Simulation summary

Crystal; Symmetry; Case; Theory; Result; experimental value
Au2In2BiSb; P-4m2; -; DFT (r2SCAN); density of states within about 0.4 eV of the Fermi energy 0.341 states/eV per atom; -
tetragonal intermetallic ScCo₂Sn; P4/mmm, no. 123; -; DFT (LDA); "density of states within about 0.4 eV of the Fermi energy 0.697 states/eV per atom; spin polarization near EF 1.59 %; maximum site-projected spin moment 0.414 μ_B"; ScCo2Sn (Fm-3m): ordered moment = 0.55 μB (for Co, magnetization at 5 K)
monoclinic Ti₂Sn₂SSe₇; Cm, no. 8; -; HSE06+D3(BJ); density of states within about 0.4 eV of the Fermi energy 0.165 states/eV per atom; -
rhombohedral tin germanide SnGe₆; R3̄m, no. 166; neutral vacant Ge site (site 3 of 6), 42-atom simulation cell; DFT (PBEsol); density of states within about 0.4 eV of the Fermi energy 0.201 states/eV per atom; -